Mn2SSe in P3m1, +1.6% biaxial strain in the (10-10) plane / PBE (remark: not the ground state) / net magnetization 2.48 μB/atom
orthorhombic Ga3Cr2AgO8 in Pmna / PBE+U / net magnetization 0.43 μB/atom
orthorhombic Cr6Ca2SrGe6 in Immm / PBE / net magnetization 0.00 μB/atom
triclinic ordered Rb0.5K0.5CoO2 in P-1 / r2SCAN / net magnetization 0.00 μB/atom
cubic CoHfSi in F-43m, (110) plane strained biaxially by -2.25% / LDA / net magnetization 0.06 μB/atom
orthorhombic Fe2CuBa2O5 in Immm / r2SCAN / net magnetization 0.00 μB/atom
monoclinic Fe3RuN in C2 / HSE06 / net magnetization 1.80 μB/atom
rhombohedral Co3RuGeSi3 in R3 / PBEsol / net magnetization 0.11 μB/atom
orthorhombic PdNi3 in Pmmn, in the ferromagnetic phase / rVV10 / net magnetization 0.57 μB/atom [expt.: Ni0.75Pd0.25 (alloy, Fm-3m): saturation moment per atom = 0.59 μB]
tetragonal NiLa2S4 in I4/mmm, uniaxial strain ∥ [001]: -2% / PBE / net magnetization 0.15 μB/atom
L12 Ni3Mn in Pm-3m, -1% biaxial strain in the (111) plane / PBEsol / net magnetization 1.12 μB/atom [expt.: unstrained Ni3Mn (Cu3Au type, Pm-3m): saturation moment per atom = 1.1 μB (0 K, ordered state)]
tetragonal Ni9Pt2Fe in P4/mmm, biaxially strained by +3% in the (110) plane, cell otherwise fixed / LDA (VWN) / net magnetization 0.76 μB/atom
hexagonal VWS2Te2 in P-6m2 / rev-vdW-DF2 / net magnetization 0.15 μB/atom
C15 ZrFe2 in Fd-3m / RPBE / net magnetization 1.00 μB/atom [expt.: saturation moment per atom = 1.03 μB (MgCu2 type)]
Ca2V3O8 in C2/m / PBE+U / net magnetization 0.23 μB/atom
tetragonal EuSi2 in I41/amd / revPBE / net magnetization 2.28 μB/atom
rhombohedral Al12NiMg16 in R3m / PBE / net magnetization 0.00 μB/atom
orthorhombic IrCoMn in Imma / PBEsol (remark: not the ground state) / net magnetization 1.75 μB/atom
B2 AlFe, pressure: 2.5 GPa / r2SCAN / net magnetization 0.38 μB/atom
ilmenite-type SnMnO3, (0001) plane strained biaxially by -1.5% / HSE06 / net magnetization 0.00 μB/atom
FeCl2, nanosheet, at the lattice parameters of FeBr2 / HSE03 / net magnetization 1.33 μB/atom
rhombohedral Co7Mo3W3 in R3m / PBE / net magnetization 0.10 μB/atom
tetragonal Al4PtCoNi2 in P4/mmm, at the lattice parameters of Ru2CoPtAl4 / r2SCAN+rVV10 / net magnetization 0.09 μB/atom
elpasolite VKRb2F6, uniaxial strain ∥ [111]: -1.2% / PBEsol / net magnetization 0.20 μB/atom